Simulation summary

Compound	Symmetry	Case	Theory	Remark	Result	experiment
InGa3Al3Sb7	R3m	-	HSE03+SOC	-	calculated E_g^dir 0.343 eV; harmonic average of the effective mass of holes over crystal directions 0.106 m_e	-
ScGe2BiTe5	P3m1	-3% biaxial strain in the (0001) plane, other dimensions held	B1WC	-	calculated E_g^dir 1.114 eV	-
BaSrCl4	P4/mmm, No. 123	-	r2SCANh	-	calculated E_g^dir 6.421 eV	-
InGaS3	P61	at 1.5 GPa	M08-SO	-	calculated E_g^dir 5.227 eV	InGaS3 (P61) at ambient pressure: band gap = 2.73 eV (imaging spectroscopic ellipsometry)
MgSc2O4	Cmce, No. 64	-	HSE06	-	calculated E_g^dir 5.221 eV	-
Sr2Sc2O5	P4/mmm, No. 123	-2.25% biaxial strain in the (100) plane	v2-sregTM	-	calculated E_g^dir 2.046 eV	-
Sc2OS2	P4/nmm	+1.2% biaxial strain in the (001) plane	HSEsol	-	calculated E_g^dir 0.757 eV	-
Ag2ZnSnS3Te	Cm, No. 8	+1.5% shear strain between [100] and [010]	MN15	-	calculated E_g^dir 2.310 eV	-
Sr3GeH2	Cmcm	-	PBEsol+D3(BJ)	-	calculated E_g^dir 0.276 eV	-
LiP3O8	C2/m, No. 12	-	AM05	doubtful: it relaxed to a cell whose proportions differ from the given one's by over 8%	calculated E_g^dir 4.698 eV	-
SrNbNO2	P4/mmm, No. 123	-	r2SCAN	-	calculated E_g^dir 0.231 eV	SrNbNO2 (alloy, I4/mcm): band gap = 1.9 eV (optical absorption edge)
Li3N	Pm-3m, No. 221	-	LDA	-	calculated E_g^dir 1.867 eV	-